Calculated properties

According to PBE, Al2V4O13 in C2 has a volume per atom of 28.5 A^3/atom.
At the r²SCAN+rVV10 level, PbCl2·2H2O in P1 (NSP calculation) shows a volume per atom of 14.7 A^3/atom.
At the r2SCAN level, Ba2SrY4O9 in R3 shows a volume per atom of 16.7 A^3/atom.
At the r2SCAN level, Ti2Sn3 in Cmce shows a volume per atom of 20.9 A^3/atom.
According to r²SCAN+rVV10, BaCdO2 in P3121 has a volume per atom of 19.3 A^3/atom. Experimentally, BaCdO2 (Pnma) has a volume of 16.86 Å³/atom (diffraction).
According to r2SCAN, LuNi4Pb in F-43m has a volume per atom of 14.3 A^3/atom.
At the r²SCAN+U level, Li3CoFe3O8 in P1 shows a volume per atom of 11.9 A^3/atom.
According to r²SCAN+U, HgMoF6 in R-3 has a volume per atom of 15.0 A^3/atom.
According to r²SCAN+U, FePO4 in C2 has a volume per atom of 19.3 A^3/atom. As measured, FePO4 (P3121) has a volume of 13.94 Å³/atom (diffraction).
According to r²SCAN+rVV10, HfSiTe4 in Cmc21 has a volume per atom of 29.0 A^3/atom.
At the r²SCAN+D4 level, Hg4SF2 in C2 shows a volume per atom of 22.1 A^3/atom.
At the rev-vdW-DF2 level, NaZrS2 in R-3m shows a volume per atom of 19.6 A^3/atom.
According to r²SCAN+rVV10, Cd2GeS4 in Fd-3m has a volume per atom of 21.2 A^3/atom.
According to r2SCAN, CsLaO2 in P63/mmc has a volume per atom of 21.1 A^3/atom.
At the r²SCAN+rVV10 level, Cs2TlInCl6 in Fm-3m shows a volume per atom of 33.1 A^3/atom.
At the r²SCAN+rVV10 level, Fe2O2Br in Immm shows a volume per atom of 14.9 A^3/atom.
According to r²SCAN+rVV10, Ce3Au3Bi4 in I-43d has a volume per atom of 27.0 A^3/atom.
According to r²SCAN+rVV10, RbAuBr3 in C2/m has a volume per atom of 32.5 A^3/atom. When it is measured, the volume is 33.93 Å³/atom (diffraction).
At the r2SCAN level, Gd2NF2 in P-3m1 shows a volume per atom of 14.7 A^3/atom.
At the r2SCAN level, Co9P in P4/m shows a volume per atom of 10.8 A^3/atom.
According to r2SCAN, FeS in Pnnm has a volume per atom of 18.8 A^3/atom. As measured, FeS (P-62c) has a volume of 15.10 Å³/atom (diffraction).
According to r2SCAN, LaCrGe3 in P63/mmc has a volume per atom of 19.8 A^3/atom. As measured, it has a volume of 19.20 Å³/atom (295 K, diffraction).
According to r²SCAN+rVV10, CsKSc2I6 in P-6 has a volume per atom of 38.6 A^3/atom.
At the r2SCAN level, MgPtGe in Pnma (NSP calculation) shows a volume per atom of 17.0 A^3/atom.
According to r²SCAN+rVV10, BiUTe in P4/nmm has a volume per atom of 30.6 A^3/atom.
According to r²SCAN+rVV10, CsKI2Cl2 in I4mm has a volume per atom of 40.2 A^3/atom.
At the PBE0 level, CsPbF3 in R3c shows a volume per atom of 22.8 A^3/atom. Experimentally, it has a volume of 21.84 Å³/atom (diffraction).
According to r2SCAN, Nb2WC3 in P63/mcm has a volume per atom of 11.4 A^3/atom.
At the HSE06 level, NaSbF6 in Fm-3m shows a volume per atom of 18.5 A^3/atom. As measured, it has a volume of 17.13 Å³/atom (diffraction).
At the r²SCAN+U level, Sc2CrO5 in Imm2 shows a volume per atom of 12.3 A^3/atom.
At the r2SCAN level, NbO2 in Pbca shows a volume per atom of 11.7 A^3/atom. In experiments on NbO2 (I41/a), the volume is 11.72 Å³/atom (diffraction).
According to r2SCAN, TiMo in Fd-3m has a volume per atom of 16.0 A^3/atom.